Formula & Symmetry & Case & lab value & Method & Remark & Volume per atom [Å3/atom] \\
\hline
LuSc$_3$AlN$_5$ & No. 160 & - & - & MACE-MPA-0 (machine-learned potential) & - & 11.3 \\
ZrTiCu2 & Amm2 & +1.6% biaxial strain in the (100) plane & - & EAM (force field) & doubtful: it relaxed to a cell whose proportions differ from the given one's by over 8% & 15.7 \\
MnCl$_2$ & No. 12 & - & - & r2SCAN+rVV10 & - & 22.5 \\
HfZr$_2$TiO$_8$ & No. 10 & +2% biaxial strain in the (001) plane & - & DFT (r2SCAN) & - & 12.3 \\
In3AlP3As & Amm2 & at 2 GPa & - & DFT (PBE) & - & 20.1 \\
SiC & No. 51 & - & SiC (R3m): volume = 10.35 Å³/atom (diffraction) & DFT (LDA) & - & 10.4 \\
SrTi2SnO6 & P4/mmm & - & - & MACE-MPA-0+D3(BJ) (machine-learned potential) & - & 12.1 \\
MoN & No. 194 & -2% biaxial strain in the (0001) plane & unstrained MoN (P63mc): volume = 10.01 Å³/atom (diffraction) & PET-OMAD-S (machine-learned potential) & - & 9.6 \\
In$_2$Ga$_2$P$_2$SbAs & No. 6 & Pm order with 62% unlike pairs & - & DFT (PBEsol) & - & 25.3 \\
InF$_3$ & No. 167 & - & volume = 15.19 Å³/atom (diffraction) & PET-OMat-S (machine-learned potential) & - & 16.2 \\
wurtzite CuI & No. 186 & - & volume = 28.51 Å³/atom (diffraction) & DFT (PBEsol) & - & 26.1 \\
h-BN & No. 194 & -1.5% biaxial strain in the (0001) plane & unstrained BN (P63/mmc): volume = 9.04 Å³/atom (diffraction) & GFN1-xTB (tight binding) & - & 9.0 \\
Bi-IV & No. 64 & - & Bi (R-3m): volume = 35.38 Å³/atom (diffraction) & DFT (PBEsol) & - & 30.7 \\
Mo3Ru6Co & P3m1 & -2.25% biaxial strain in the (0001) plane & - & PET-OMat-S (machine-learned potential) & - & 13.7 \\
In2SeS & R3m & +0.75% biaxial strain in the (0001) plane & - & PBE+D3(BJ) & - & 28.0 \\
Ag$_2$LaPS$_4$ & No. 12 & - & - & DFT (PBEsol) & - & 19.2 \\